First-principles data

Formula  Symmetry  Method  Result  experiment
Y2WO6  P2_12_12_1, orthorhombic  r2SCAN+rVV10  shear modulus G 68 GPa; Young modulus 176 GPa  -
BaLu2Te4  Pnma, orthorhombic  r2SCAN+rVV10  V/N 33.9 A^3/atom  volume 33.78 Å³/atom (293 K, diffraction)